Simulation summary

## ordered Zr0.5Ti0.5Te2 (P2/m, no. 10)
r²SCAN+D3(BJ) results
lattice parameter a: 6.622 Å
unit-cell edge length b: 3.883 Å
c: 6.739 Å
ρ_calc: 6.223 g cm⁻³
nearest-neighbor distance averaged over all atoms: 2.806 Å
mean bond length at the Zr site for 6-fold coordination: 2.879 Å
lab value: c = 6.55 Å (X-ray diffraction, on the paper's own axes)